Q: What does PBEsol give for cubic BAs (F4̄3m) (-1% uniaxial strain along [001])?
A: The average volume per atom is 14 Å3/atom.
Experimentally, unstrained BAs (F-43m) has a volume of 13.63 Å³/atom (diffraction).

Q: What does HISS give for MgGa (Pm3̄m)?
A: The average volume per atom is 19 Å3/atom.
In experiments on MgGa (I41/a), the volume is 19.16 Å³/atom (diffraction).

Task: estimate the EAM (force field) result for Ta₄Co₃ (P6/mmm).
Answer: average volume per atom 15 Å3/atom

Q: What does EAM (force field) give for PtAuAl2 (Fm-3m)?
A: The average volume per atom is 16 Å3/atom.

Q: What does PBEsol give for fluorite-type CoSi2 (Fm-3m)?
A: The average volume per atom is 12 Å3/atom.
Experiment gives it a volume of 12.87 Å³/atom (diffraction).

Q: What does HSE06 give for FeGa₂ (Fddd)?
A: The average volume per atom is 13 Å3/atom.

Q: What does r2SCAN give for Zn₃AgAl₂ (Pm) (remark: doubtful: it relaxed to a cell whose proportions differ from the given one's by over 8%)?
A: The average volume per atom is 16 Å3/atom.

Task: estimate the PET-OMAD-S (machine-learned potential) result for Cu₂HgIn₂Se₃S₂ (Cm).
Answer: average volume per atom 23 Å3/atom

Q: What does HSE06 give for MgCd₃OTe₃ (Pm)?
A: The average volume per atom is 29 Å3/atom.

Q: What does optB88-vdW give for ZnInAlTe₄ (I4̄)?
A: The average volume per atom is 33 Å3/atom.

Task: estimate the PBEsol result for YCuIn₃ (I4mm).
Answer: average volume per atom 22 Å3/atom

Task: estimate the HISS result for delafossite PdCoO₂ (R3̄m).
Answer: average volume per atom 10 Å3/atom

Task: estimate the SevenNet-0 (machine-learned potential) result for YRu2In2C (P4/mmm).
Answer: average volume per atom 18 Å3/atom

Task: estimate the PET-OMAD-S (machine-learned potential) result for Rb₂ZnGeTe₄ (I4̄2m).
Answer: average volume per atom 33 Å3/atom

Task: estimate the HISS result for Mg₃Hf₄Zr₂ (P1̄).
Answer: average volume per atom 23 Å3/atom

Q: What does PBEsol give for ordered Zn₀.₂₅Hg₀.₇₅S (I4̄2m)?
A: The average volume per atom is 24 Å3/atom.

Task: estimate the r2SCAN+rVV10 result for CdI2-type HfS₂ (at 4 GPa).
Answer: average volume per atom 20 Å3/atom

Task: estimate the PET-OMAD-S (machine-learned potential) result for ZrSc₂Al₉ (P3̄m1).
Answer: average volume per atom 17 Å3/atom

Q: What does PBEsol give for Sb₂O₂Te (I4/mmm)?
A: The average volume per atom is 18 Å3/atom.

Task: estimate the SevenNet-l3i5 (machine-learned potential) result for Al₃Te₂Se (C2/m).
Answer: average volume per atom 23 Å3/atom

Q: What does r2SCAN+SOC give for V₂MoCu (Fm3̄m)?
A: The average volume per atom is 13 Å3/atom.

Q: What does r2SCAN give for ordered Cd₀.₂₅Zn₀.₇₅S (R3m) (at 3 GPa)?
A: The average volume per atom is 20 Å3/atom.

Q: What does PBEsol give for HgMg₅S₄Te₂ (R3)?
A: The average volume per atom is 26 Å3/atom.

Q: What does r2SCAN give for MgPb₃O₄ (P4̄3m)?
A: The average volume per atom is 19 Å3/atom.

Q: What does r2SCAN give for TaRh2 (Cmcm) (-2.4% biaxial strain in the (010) plane)?
A: The average volume per atom is 15 Å3/atom.

Q: What does r2SCAN give for MgBeSi2P4 (I-4)?
A: The average volume per atom is 19 Å3/atom.

Task: estimate the PET-OMAD-S (machine-learned potential) result for AgCu₅ (P4/mmm).
Answer: average volume per atom 12 Å3/atom

Task: estimate the TM result for Zr₂AuCd (P4mm).
Answer: average volume per atom 20 Å3/atom

Q: What does r2SCAN give for YCuSnSe2S (Cc)?
A: The average volume per atom is 24 Å3/atom.

Task: estimate the Stillinger-Weber (force field) result for ordered Cd₀.₈₇₅Zn₀.₁₂₅S (P3m1).
Answer: average volume per atom 24 Å3/atom

Q: What does r2SCAN+D3(BJ)-ATM give for CuGaC₄P₄ (P4̄3m)?
A: The average volume per atom is 29 Å3/atom.

Q: What does LAK give for LaAlH₆ (Fm3̄m)?
A: The average volume per atom is 16 Å3/atom.